| compound | space group | functional | calculated Eg (direct) [eV] | expt. |
|---|---|---|---|---|
| KInSe2 | C2/c | r²SCAN | 2.05 | KInSe2 (C2/c): band gap = 2.71 eV (film, UV/visible spectroscopy) |